First-principles data

r²SCAN run on orthorhombic RhH₂ (Pnnm) finished: net magnetization = 0.00 μ_B/atom
PBE run on zircon-type DyVO₄ finished: volume per atom = 13.6 Å³/atom; vs lab value: volume 13.42 Å³/atom (diffraction)
r²SCAN run on tetragonal Sr₂MnO₃Cl (P4/nmm) finished: mass density = 4.74 g cm⁻³, E_coh = 5.12 eV per atom, density of states at the Fermi energy = 0.14 per eV per atom
r²SCAN run on orthorhombic Ca₂Ni₃Si₅ (Ibam) finished: heat of formation = -0.60 eV per atom
r²SCAN run on CdNpF6 (P21/m) finished: mass density = 7.67 g cm⁻³, decomposition energy (negative if stable) = -3 meV atom⁻¹, E_coh = 4.78 eV per atom
r²SCAN run on cubic Li₃Ni₄Zn₅Ga₄ (P-43m) finished: net magnetization = 0.00 μ_B/atom
r2SCAN+DMFT on the frontier bands at 600 K, paramagnetic run on orthorhombic Ti₂O₃ (Immm), bands: r2scan, kelvin: 600 finished: frontier-band DMFT gap in the paramagnetic phase = 0.00 eV, long-lived μ_loc (DMFT, frontier bands) = 0.30 μ_B; vs lab value: Ti2O3 (corundum, R-3c): band gap 0.1 eV (earlier experiment)
r²SCAN run on monoclinic TlBa₂SbO₆ (C2/m) finished: wavenumber of the lowest optical phonon at the Γ point = 45 cm⁻¹, highest Γ-point phonon frequency without LO–TO splitting = 702 cm⁻¹
PBE force theorem, mean field run on YFe2Co3 (P6/mmm), transition: Curie finished: Curie point from molecular-field theory with force-theorem exchange constants = 1781 K
r2SCAN+U run on monoclinic Ti₈O₁₁ (C2/m) finished: calculated energy gap = 0.59 eV
r2SCAN+U run on trigonal Ba₃AgCoFeO₈ (P3m1) finished: mass density = 5.80 g cm⁻³, decomposition energy (negative if stable) = 60 meV atom⁻¹
r²SCAN run on trigonal CaPt₆B₄ (P-3m1) finished: mass density = 12.23 g cm⁻³, E_coh = 5.99 eV per atom, density of states at the Fermi energy = 0.28 per eV per atom